Within PBE, a two-dimensional crystal of SnSe$_{2}$ is found to have a calculated minimum direct band gap of 1.117 eV.
Within PBE, orthorhombic ZnSiN$_{2}$ is found to have a calculated minimum direct band gap of 3.666 eV.
Within r2SCAN, Zn3SSe2 in P3m1 is found to have a calculated minimum direct band gap of 2.025 eV.
MgSnO2 in P4mm (at 2 GPa) was studied in r2SCAN+D3(BJ), where its calculated minimum direct band gap equals 2.212 eV.
Within LDA+U, α-BiFeO$_{3}$ (under 20 GPa) is found to have a calculated minimum direct band gap of 1.861 eV.
Within WC, rutile HfO$_{2}$ in P4$_{2}$/mnm (ε_[100] = -1%, uniaxial) is found to have a calculated minimum direct band gap of 3.846 eV. When unstrained HfO2 (phase not stated) is measured, the smallest direct gap is 5.9 eV.
ordered PbZnSe$_{1.5}$Te$_{0.5}$ in Pm was studied in r2SCAN, where its calculated minimum direct band gap equals 1.401 eV.
Within HSE06@PBE, In$_{2}$Ga$_{3}$AsN$_{4}$ in P1 is found to have a calculated minimum direct band gap of 1.123 eV.
Within PBEsol, Sc$_{5}$In$_{2}$N$_{7}$ in C2/m (biaxially strained by +0.8% in the (010) plane) is found to have a calculated minimum direct band gap of 0.839 eV.
Within r2SCAN+rVV10, CaHf$_{2}$O$_{5}$ in Cmcm (biaxially strained by +0.75% in the (001) plane) is found to have a calculated minimum direct band gap of 5.189 eV.
MgCd$_{3}$Zn$_{2}$S$_{6}$ in P3m1 (+1.5% strain along [1-100], no Poisson relaxation) was studied in HSE06@PBE, where its calculated minimum direct band gap equals 2.224 eV.
Cd4S3Se in Cm (at 6 GPa) was studied in GLLB-SC, where its calculated minimum direct band gap equals 2.200 eV.
ordered In$_{0.5}$Al$_{0.5}$P$_{0.5}$Sb$_{0.5}$ in R3m was studied in HSE06@PBE, where its calculated minimum direct band gap equals 0.741 eV.
Al2TeSe in R3m was studied in HSE06@PBE, where its calculated minimum direct band gap equals 1.967 eV.
LaAlO$_{3}$ in I4/mcm was studied in GW (G0W0@PBE), where its calculated minimum direct band gap equals 4.935 eV. As measured, LaAlO3 (R-3c) has a band gap of 5.6 eV (single crystal, optical measurement).
Within SCAN, a two-dimensional crystal of TiSn$_{2}$S$_{3}$Se$_{3}$ (uniaxially strained by +0.5% along a shortest lattice vector) is found to have a calculated minimum direct band gap of 0.861 eV.